rhombohedral NaScSe₂ (R-3m)
functional: DFT-r2SCAN
density: 4.082 g/cm³
mean distance to the nearest neighbour: 2.789 Å
lattice constant a: 3.930 Å
lattice constant c: 20.61 Å
mean distance from the Na site to its 6 nearest neighbours: 2.973 Å
experiment: a = 3.919 Å (single crystal, single-crystal XRD)

Ba4SiGeTe4Se4 (Pm)
functional: DFT-r2SCAN
density: 5.018 g/cm³
mean distance to the nearest neighbour: 2.653 Å
lattice constant a: 7.074 Å
lattice constant b: 7.689 Å
lattice constant c: 9.531 Å
β of the conventional cell: 109.5 °

tetragonal ordered Ba₀.₅Ca₀.₅Y₂ (P4/mmm)
functional: DFT-PBEsol
density: 4.191 g/cm³
mean distance to the nearest neighbour: 3.509 Å
lattice constant a: 3.650 Å
lattice constant c: 15.86 Å
mean distance from the Y site to its 14 nearest neighbours: 3.849 Å

tetragonal Mn₂PdGe (P4/mmm)
functional: DFT-r2SCAN
density: 7.961 g/cm³
mean distance to the nearest neighbour: 2.746 Å
lattice constant a: 4.004 Å
lattice constant c: 3.759 Å
mean distance from the Pd site to its 12 nearest neighbours: 2.774 Å

monoclinic ordered Sr₂Se₀.₅S₂.₅ (Cm)
functional: DFT-r2SCAN
density: 3.715 g/cm³
mean distance to the nearest neighbour: 2.680 Å
lattice constant a: 8.683 Å
lattice constant b: 7.871 Å
lattice constant c: 7.715 Å
β of the conventional cell: 90.93 °

trigonal KSrRhF₆ (P312)
functional: DFT-r2SCAN
density: 3.825 g/cm³
mean distance to the nearest neighbour: 2.104 Å
lattice constant a: 5.843 Å
lattice constant c: 5.045 Å
mean distance from the K site to its 6 nearest neighbours: 2.508 Å

rhombohedral CrFeF₆ (R-3)
functional: DFT-HSE06
remark: not the ground state
density: 3.488 g/cm³
mean distance to the nearest neighbour: 1.911 Å
lattice constant a: 5.248 Å
lattice constant c: 13.28 Å
mean distance from Cr to its 6 nearest neighbours: 1.909 Å
mean distance from Fe to its 6 nearest neighbours: 1.929 Å

rhombohedral CaHg₂Zn₂Te₅ (R3m)
functional: DFT-r2SCAN
density: 5.901 g/cm³
mean distance to the nearest neighbour: 2.750 Å
lattice constant a: 4.535 Å
lattice constant c: 57.34 Å
mean distance from the Ca site to its 4 nearest neighbours: 3.002 Å